DFT results

an ordered Sc0.75Al0.25N(010) slab (P2_1/m) (slab thickness = 4.6 Å) was studied in DFT-PBEsol, where its theoretical Eg (direct) equals 1.232 eV.
Within revPBE, ordered Cd0.5Zn0.5Se0.5Te0.5 (P3m1) (remark: doubtful: the gap is so narrow that the bands may be crossed or inverted) is found to have a theoretical Eg (direct) of 0.067 eV.
Hf2S2Se4Zr (Cm) was studied in r2SCAN+rVV10, where its theoretical Eg (direct) equals 0.938 eV.
The (010) surface of NaAlO2 (Pna21) (7.1 Å film) was studied in AM05, where its theoretical Eg (direct) equals 3.102 eV.
Within HSE06@PBE, a two-dimensional structure of ordered InTe0.25Se0.25S0.5 (Pm) (2L) is found to have a theoretical Eg (direct) of 1.807 eV.
a LaO3Y(010) slab (P2_1/m) (slab thickness = 5.6 Å) was studied in PBE0@PBE, where its theoretical Eg (direct) equals 4.766 eV.
A two-dimensional structure of Bi3SbTe6 (Pm) (2L) was studied in HSE06@PBE, where its theoretical Eg (direct) equals 0.935 eV.
an ordered Hf0.5Ti0.5O2(100) slab (Pmma) (slab thickness = 5.8 Å) was studied in hybrid DFT (HSE06), where its theoretical Eg (direct) equals 4.122 eV.
Within DFT (LDA), a two-dimensional structure of alpha-SeSn (1 layer thick) is found to have a theoretical Eg (direct) of 0.867 eV. As measured, bulk SeSn (orthorhombic (GeS-type, Pnma)) has a smallest direct gap of 1.07 eV (single crystal, 20 K, photoreflectance).
Within DFT (LDA), the (0001) surface of low quartz (O2Si) (slab thickness = 9.1 Å) is found to have a theoretical Eg (direct) of 3.870 eV. In experiments on bulk O2Si (P42/mnm), the optical gap is 8.75 eV (single crystal, 290 K, optical absorption threshold).
an alpha-CuInSe2(110) slab (slab thickness = 8.2 Å) was studied in WC, where its theoretical Eg (direct) equals 0.685 eV. When bulk CuInSe2 (I-42d) is measured, the band gap is 1.03 eV.
Within HSEsol, a rhombohedral GeTe(11-20) slab (slab thickness = 10.6 Å) is found to have a theoretical Eg (direct) of 1.032 eV.
Within HSE06@PBE, a two-dimensional structure of S3Sb2 (C2/m) (1 layer thick) is found to have a theoretical Eg (direct) of 1.935 eV. When bulk S3Sb2 (Pnma) is measured, the smallest direct gap is 1.72 eV (single crystal, optical absorption).
Within DFT-PBE, the (111) surface of diamond cubic Si (Fd-3m) (6.3 Å film, hydrogen-capped) is found to have a theoretical Eg (direct) of 1.935 eV. When bulk Si (diamond, Fd-3m) is measured, the smallest direct gap is 3.4 eV (approximate).
a CuSe2Tl(110) slab (I-42d) (slab thickness = 6.2 Å) was studied in HSEsol, where its theoretical Eg (direct) equals 0.888 eV.
Within DFT-PBEsol, a two-dimensional structure of Sb2Se2Te (R3m) (3L) (remark: doubtful: the gap is so narrow that the bands may be crossed or inverted) is found to have a theoretical Eg (direct) of 0.124 eV.
Within HSE06@PBE, the (100) surface of CdZn2S2Se (I-4m2) (5.9 Å film) is found to have a theoretical Eg (direct) of 2.812 eV.
Within hybrid DFT (HSE06), a two-dimensional structure of ordered BiSbSe0.5Te2.5 (P2/m) (2L) is found to have a theoretical Eg (direct) of 0.721 eV.
Within HSE06@PBE, AsGa3P2 (I-4m2) is found to have a theoretical Eg (direct) of 2.184 eV.
Within HSE06@PBE, a two-dimensional structure of ordered Sn0.5Ge0.5Sb2Te4 (Cm) (1 layer thick) is found to have a theoretical Eg (direct) of 0.620 eV.
ClCsFRb (P4mm) was studied in HSE03, where its theoretical Eg (direct) equals 5.965 eV.
Within HSE06@PBE, CuPt-ordered GaP0.5As0.5 is found to have a theoretical Eg (direct) of 1.781 eV. In the lab, GaP0.5As0.5 (alloy, F-43m) shows a smallest direct gap of 2.04 eV (polycrystal, 1e+17 carriers per cm³, 300 K, electroreflectance).
Within PBE+D3(BJ), a pyrite-type Se2Zn(110) slab (Pa-3) (slab thickness = 6.6 Å) is found to have a theoretical Eg (direct) of 0.789 eV.
Within PBE0@PBE, molybdomenite (O3PbSe) is found to have a theoretical Eg (direct) of 4.678 eV. In the lab, O3PbSe (P21/m) shows a band gap of 3.17 eV.
A two-dimensional structure of ordered SnS1.5Se0.5 (Pmc2_1) (2L) was studied in PBE+D3, where its theoretical Eg (direct) equals 0.965 eV.
Within HSEsol, the (110) surface of ThSiO4 (I41/amd) (5.0 Å film) is found to have a theoretical Eg (direct) of 5.309 eV.
Within HSE06@PBE, a (11-20) film of AlBN2 (about 9 Å thick ({110} on the underlying cubic axes), with As for the outermost N) is found to have a theoretical Eg (direct) of 2.756 eV.
a BrH4N(110) slab (P-43m) (slab thickness = 11.2 Å) was studied in DFT-PBEsol, where its theoretical Eg (direct) equals 3.830 eV.
Within DFT-PBE, beta-Sn3N4 (P63/m) (remark: doubtful: the gap is so narrow that the bands may be crossed or inverted) is found to have a theoretical Eg (direct) of 0.100 eV. As measured, Sn3N4 (γ, spinel, Fd-3m) has a band gap of 1.55 eV.
Within DFT (r2SCAN), a NaS2Y(11-20) slab (R-3m) (slab thickness = 3.9 Å) is found to have a theoretical Eg (direct) of 3.587 eV.
Within HSE03, wurtzite AlAs (P6_3mc) is found to have a theoretical Eg (direct) of 2.338 eV. In the lab, AlAs (F-43m) shows a smallest direct gap of 3.0 eV (300 K).
Within HSE06@PBE, the (010) surface of Ge2N2O (Cmc21) (11.7 Å film) is found to have a theoretical Eg (direct) of 3.011 eV.